First-principles data

tetragonal CuAl3In2Se8 (P-4, No. 81); r2SCAN meta-GGA; m_h* (harmonic average over directions) 1.433 mₑ; median ħω of optical transitions 5.511 eV
trigonal ordered ZnSe0.8Te0.2 (P3m1, No. 156); SevenNet-l3i5 (machine-learned potential); polycrystalline shear modulus in the Voigt-Reuss-Hill approximation 18.57 GPa; Hill Young's modulus E_H 49.82 GPa; C11 76.51 GPa; C12 43.49 GPa; C13 32.89 GPa; C33 100.7 GPa
tetragonal CClN (I4mm, No. 107), P = 1.5 GPa; r2SCAN meta-GGA; electron band mass 1.16 mₑ
CrPt5 (P4/mmm); DFT-LDA; density of electronic states g(E) within roughly 0.2 eV on either side of the Fermi level 1.272 states/eV per atom; largest local magnetic moment (spin contribution) 0.000 μ_B
Ruddlesden–Popper K2SrTa2O7; optB88-vdW; volume 15 Å³ per atom [measured: volume 14.42 Å³/atom (diffraction)]
cubic IrCo (Pm-3m, No. 221), constrained to the IrAl lattice; DFT-LDA; calculated VBM–CBM gap 0.0 eV
ε-cobalt metal (P4132, No. 213), (110) plane strained biaxially by -3%; HSE06 hybrid DFT; density of electronic states g(E) within roughly 0.4 eV on either side of the Fermi level 0.329 states/eV per atom; spin polarisation near the Fermi level -43.67 %; largest local magnetic moment (spin contribution) 2.039 μ_B [measured: unstrained Co (P63/mmc): ordered moment 1.71 μB (powder, for Co)]
hexagonal CoNiMn2 (P-6m2, No. 187); r2SCAN meta-GGA; transverse acoustic velocity v_T in polycrystalline form 3.712 km/s; Debye temperature from elastic constants 569.4 K